1. alpha-osmium tetraphosphide: LDA lowest zone-center optical phonon frequency (negative if imaginary) 145.6 cm-1
2. Cu2InGaTe4 [I-4], +1.5% biaxial strain in the (110) plane: MACE-MPA-0 (machine-learned potential) lowest zone-center optical phonon frequency (negative if imaginary) 55.38 cm-1
3. wurtzite aluminium nitride, shear strain of +1.5% between the [0001] and [1-100] directions: r2SCAN lowest zone-center optical phonon frequency (negative if imaginary) 249.7 cm-1, isotropic average of the lattice thermal conductivity tensor at 300 K 334.1 W/(m K), κ<sub>L</sub> (⊥ c, 300 K) 348.0 W/(m K), lattice thermal conductivity κ<sub>L</sub> along c at 300 K 306.3 W/(m K), Tr(κ<sub>L</sub>)/3 at 300 K with zero isotopic mass variance 334.5 W/(m K); vs measured: unstrained AlN (P63mc): thermal conductivity 260 W/(m K) (ceramic, >99.8% purity), thermal conductivity 285 W/(m K) (295 K); unstrained AlN (wurtzite, P63mc): thermal conductivity 180 W/(m K) (ceramic)
4. VMo2W3 [P4/mmm]: PBEsol lowest zone-center optical phonon frequency (negative if imaginary) 93.97 cm-1